Formula & Symmetry & System & Theory & Remark & Result & expt. \\
\hline
Pt$_{2}$CoSi$_{6}$ & No. 71 & using the CoNi$_{2}$Si$_{6}$ cell parameters & optB86b-vdW & - & calculated band gap 0.00 eV & - \\
Ta$_{2}$ScLaO$_{8}$ & No. 8 & - & SevenNet-0 (machine-learned potential) & - & volume 13.9 Å³/atom & - \\
Hf$_{2}$N$_{2}$O & No. 3 & - & HSE06@PBE & - & calculated band gap 3.32 eV & - \\
Sn3Se2Te & Immm & - & LAK & - & calculated band gap 0.00 eV & - \\
silver(I) chloride & - & sheet & r2SCAN+D3(BJ) & - & ionization potential 7.11 eV & - \\
MgBaGe & No. 216 & - & SevenNet-l3i5 (machine-learned potential) & - & formation energy -0.38 eV/atom & - \\
ZrWGe4 & P2 & +1% biaxial strain in the (001) plane & GGA-PBE & - & calculated band gap 0.00 eV & - \\
ordered Ge$_{0.5}$Si$_{0.5}$O$_{2}$ & No. 164 & - & GGA-PBE & - & electron effective mass 0.47 m_e & - \\
AlB2-type tantalum diboride & No. 191 & - & MACE-MPA-0 (machine-learned potential) & - & volume 9.2 Å³/atom & volume = 8.90 Å³/atom (diffraction) \\
D03-ordered triiron aluminide & - & - & WC & - & magnetic moment 1.48 μB/atom & saturation moment per atom = 1.3 μB \\
Pb$_{3}$Ge$_{3}$Si$_{4}$ & No. 44 & - & r²SCAN & - & density of states within about 0.2 eV of the Fermi level 0.184 states/eV per atom & - \\
LiBTe2 & P3m1 & - & SevenNet-l3i5 (machine-learned potential) & - & formation energy -0.08 eV/atom & - \\
Sn$_{3}$Na & No. 221 & -1.2% uniaxial strain parallel to [001] & DFT-LDA & doubtful & mean Fermi velocity 7.440 10⁵ m/s & - \\
SnHgSeTe & Pm & - & DFT-LDA & - & calculated band gap 0.00 eV & - \\
NbZr$_{4}$N$_{5}$ & No. 71 & - & GGA-PBE & doubtful: it includes the strain energy of another functional's geometry & formation energy -1.60 eV/atom & - \\
La2PbSnO6 & R-3 & - & PBE+U & - & electron effective mass 1.10 m_e & - \\